Simulation summary

formula, symmetry, method, result, measured
Ni3Fe3CoMn, P-4m2, GGA-PBE, V/N 11 Å3/atom, -
ZrHf3N4, Imm2, PET-OMat-S (machine-learned potential), V/N 12 Å3/atom, -
WMoTa4C2N4, Cm, PET-MAD-S 1.6 (machine-learned potential), isotropic aggregate VS 3.348 km s⁻¹; Debye temperature from elastic constants 493.9 K, -
CdSnO3, R32, r²SCAN+D3(BJ), theoretical energy band gap 0.9 eV, CdSnO3 (Pnma): band gap = 3.0 eV (powder)